Simulation summary

| Compound | Space group | Case | Method | Remark | Calculated direct band gap [eV] | measured |
|---|---|---|---|---|---|---|
| A-type La<sub>2</sub>O<sub>3</sub> | - | (0001) slab, slab thickness = 18.1 Å | HSE06@PBE | - | 5.887 | La2O3 (C-form, Ia-3): optical gap 5.6 eV (film, onset of strong absorption, UV absorption edge) |
| 2H-CuGaO2 | P63/mmc | (10-10) surface, 12.7 Å film | B3LYP+D4 | - | 3.165 | bulk CuGaO2 (Pna21): band gap 1.47 eV (powder, diffuse reflectance absorption edge) |
| In3P2Sb | I-4m2 | (100) surface, 6.5 Å film | PW91 | doubtful: the gap is so narrow that the bands may be crossed or inverted | 0.685 | - |
| Bi<sub>3</sub>SbTe<sub>6</sub> | Cm | freestanding sheet, 1-layer | HSE06+D3(BJ) | - | 1.556 | - |
| ordered Ge<sub>0.25</sub>Si<sub>0.75</sub> | Fmm2 | (100) slab, 11.7 Å slab, dangling bonds saturated with H | LDA | - | 0.906 | - |
| Ba2ZnMoO6 | Fm-3m | (110) surface, 11.6 Å film | r2SCAN | - | 2.208 | - |
| Bi<sub>2</sub>Se<sub>3</sub> | Pnma | - | LDA | - | 0.856 | Bi2Se3 (tetradymite, R-3m): band gap 0.27 eV (298 K) |
| zinc blende InP | - | (110) slab, slab thickness = 10.5 Å | PBE | - | 1.050 | bulk InP (zincblende, F-43m): band gap 1.34 eV (298 K, direct) |
| diamond cubic Si | Fd-3m | (001) slab, 4.1 Å slab, dangling bonds saturated with H | HSE06 | - | 3.385 | bulk Si (Fd-3m): smallest direct gap 3.4 eV (300 K) |
| γ-TeO<sub>2</sub> | P2<sub>1</sub>2<sub>1</sub>2<sub>1</sub> | - | r2SCAN+D3(BJ) | - | 3.487 | TeO2 (alpha-TeO2 (paratellurite), P41212): smallest direct gap 3.79 eV (powder, diffuse reflectance spectroscopy) |
| InS | C2/m | freestanding sheet, 1-layer | HSE06@PBE | - | 2.968 | bulk InS (orthorhombic, Pnnm): smallest direct gap 2.58 eV (single crystal, 10 K, optical absorption) |
| InSb | - | (110) film, about 9 Å thick, with As for the outermost Sb | HSE06@PBE | - | 1.081 | - |
| Pb2SeTe | R-3m | (11-20) surface, 4.4 Å film | HSE06 | - | 1.927 | bulk PbSe0.5Te0.5 (alloy, Fm-3m): band gap 0.3 eV (300 K, optical gap) |
| 4H-CdI<sub>2</sub> | P6<sub>3</sub>mc | freestanding sheet, 3 ML | PBE+D3(BJ) | - | 2.424 | CdI2 (P63mc): smallest direct gap 3.8 eV (at an unstated temperature, by optical reflectivity, on a single crystal) |
| 2H-GeC | - | (10-10) slab, 5.6 Å slab, dangling bonds saturated with H | LDA | - | 3.024 | - |
| RbK5Cl6 | C2/m | (010) surface, 20.0 Å film | PBEsol | - | 4.418 | - |
| AlBN<sub>2</sub> | - | thin film exposing the (11-20) face, approx. thickness: 7 Å, orientation: {110} (parent cubic basis), substitution: As for outermost Al | LDA | - | 1.927 | - |
| ordered Cd<sub>0.5</sub>Hg<sub>0.5</sub>Se<sub>0.5</sub>Te<sub>0.5</sub> | R3m | (11-20) slab, slab thickness = 8.9 Å | PBEsol | - | 0.996 | - |
| Al<sub>3</sub>P<sub>2</sub>As | Imm2 | - | PBE | - | 1.589 | - |
| Sb2Se3 | Pnma | sheet, 1 layer | HSE06 | - | 1.367 | bulk Sb2Se3 (orthorhombic, Pnma): smallest direct gap 1.17 eV (298 K) |
| MgTe | - | thin film exposing the (10-10) face, thickness ≈ 7 Å | PBEsol+D4 | - | 1.907 | - |
| SiO<sub>2</sub> | Cc | (010) slab, slab thickness = 4.4 Å | PBE | - | 5.385 | bulk SiO2 (P42/mnm): optical gap 8.75 eV (single crystal, 290 K, optical absorption threshold) |
| rhombohedral GeBiSbTe4 | R3m | sheet, number of layers: 1 | r2SCAN | - | 0.742 | bulk GeBiSbTe4 (trigonal, R-3m): band gap 0.2 eV |
| Ga2PAs | C2/m | (100) surface, 19.7 Å film | PBEsol+D3 | doubtful: the gap is so narrow that the bands may be crossed or inverted | 0.047 | GaP0.5As0.5 (alloy, F-43m): smallest direct gap 2.04 eV (polycrystal, 1e+17 carriers per cm³, 300 K, electroreflectance) |